First-principles data

* KCuSe$_4$ (potassium copper selenide) in P2$_1$2$_1$2$_1$, (011) surface: r2SCAN+rVV10 surface energy 0.30 J/m2
* Sc$_4$SbTe$_3$ in P6$_3$/mmc: r2SCAN volume 25.7 Å³/atom
* LiNiPt$_2$O$_6$ (lithium nickel platinum oxide) in C2/m: r2SCAN density 7.97 g/cm³, energy above competing phases 70 meV/atom, cohesive energy 4.43 eV/atom
* Zn$_2$GaO$_2$N in Cmc2$_1$, point defect O$_\text{i}$: the study of a defect (r2SCAN, against HSE06's band edges) defect's formation energy in mid-gap, under the growth that favours it 4.12 eV, interstitial's formation energy in mid-gap, from its element 0.85 eV
* GdZnSi (gadolinium zinc silicide) in P$\bar{6}$m2: r2SCAN+rVV10 density 7.00 g/cm³, energy above competing phases 6 meV/atom, cohesive energy 4.30 eV/atom, states at Fermi level 0.40 per eV per atom
* CaPtIn$_2$ intermetallic in Cmcm, point defect V$_\text{Ca}$ (q = 0): r2SCAN change of the net moment by a vacancy 0.00 μB
* Nb$_6$GaSn intermetallic in Pm$\bar{3}$, (100) surface: r2SCAN surface energy 2.06 J/m2
* CsLaZnTe$_3$ (cesium lanthanum zinc telluride) in Cmcm: r2SCAN+rVV10 volume 38.2 Å³/atom [observed: volume 37.97 Å³/atom (153 K, diffraction)]
* La2Zn2O5 in Pnma: a fit to the RPA's screening (on r2SCAN's bands) inverse range of the screening 1.41 Å⁻¹
* Sc$_5$AsSe$_4$ in Immm: PBEsol bulk modulus 91 GPa
* G-phase Mg$_6$Ni$_{16}$Ge$_7$, (110) surface, without spin polarization: r2SCAN surface energy 1.62 J/m2
* alpha-CuV2O6 in P-1, (01-1) surface: r2SCAN+rVV10 surface energy 0.68 J/m2
* Y$_4$Ge$_5$Si$_2$ in P2/m: r2SCAN volume 20.9 Å³/atom
* Tm2SnTe in I41/amd, (101) surface: r2SCAN surface energy 0.79 J/m2
* ZrNi2Zn3 in P6/mmm: r2SCAN magnetic moment 0.00 μB/atom
* InPO$_4$ in Pnma: HSE06 computed band gap 4.88 eV [observed: InPO4 (orthorhombic, Cmcm): band gap 4.5 eV]